Task: estimate the Quantum ESPRESSO (PBE) result for a 10 µm thick, 2.9×10¹⁶ cm⁻³ doped wurtzite Al$_{3}$GaN$_{4}$ drift region.
Answer: breakdown voltage 1650 V, peak field at breakdown 4.53 MV/cm, log10 of the tunnelling current at breakdown -4.92 A/cm², field at which electrons ionise 10⁴ times per cm 5.21 MV/cm and electrons' drift velocity at breakdown 0.875 10⁷ cm/s

Task: estimate the r2SCAN result for InNi₄Tm [F-43m].
Answer: volume 13.9 Å³/atom
In experiments on it, the volume is 14.25 Å³/atom (diffraction).

Q: What does r2SCAN give for TbRhIn [P-62m]?
A: The density is 9.86 g/cm³, the energy above competing phases is 7 meV/atom and the states at Fermi level is 0.56 per eV per atom.

Q: What does PBE give for CaAu$_{2}$ [Imma, no. 74]?
A: The net magnetic moment is 0.00 μB/atom.

Q: What does a hydrogen-like model (on r2SCAN's band mass) give for Sr on La's site in LaTh3N5 [P3m1] (remark: a hydrogen-like estimate)?
A: The defect's acceptor level, above the valence-band top is 0.01 eV and the defect's deepest level, from the nearer band edge is 0.01 eV.

Q: What does PBEsol, harmonic give for K$_{2}$CdSiO$_{4}$ [I$\bar{4}$, no. 82]?
A: The lowest optical phonon at Γ (negative if imaginary) by PBEsol is 61 cm⁻¹, the highest phonon at Γ without the LO shift by PBEsol is 856 cm⁻¹, the lowest phonon among the waves that double the cell (negative if imaginary) by PBEsol is -57 cm⁻¹, the most imaginary phonon (negative, or 0 if there is none) by PBEsol is -57 cm⁻¹ and the top of the phonon spectrum by PBEsol is 928 cm⁻¹.

Task: estimate the r2SCAN result for Rb$_{2}$B$_{4}$N$_{4}$S [P6$_{3}$/mmc, no. 194].
Answer: density 2.43 g/cm³, energy above competing phases 44 meV/atom and cohesive energy 5.69 eV/atom

Task: estimate the r2SCAN result for Li2CuO2 [Immm].
Answer: formation energy -1.54 eV/atom
Measurements on it find a formation enthalpy of -778.2 kJ/mol (powder, 298 K, oxide melt drop solution calorimetry).

Q: What does r2SCAN give for the (0001) surface of MgAl2O4 [R-3m]?
A: The ionization energy is 5.65 eV.

Task: estimate the effective-mass theory with HSE06 parameters and dopant level, in ionisation statistics result for InP with 1.2×10¹⁵ cm⁻³ Cd at +0.52% strain.
Answer: freeze-out temperature 77.1 K

Task: estimate the r2SCAN+rVV10 result for PbSnF$_{8}$ [P4/mmm, no. 123].
Answer: formation energy -2.36 eV/atom

Task: estimate the PBE result for a LaPd$_{2}$(10$\bar{1}$1) slab [P6/mmm, no. 191].
Answer: work function 3.46 eV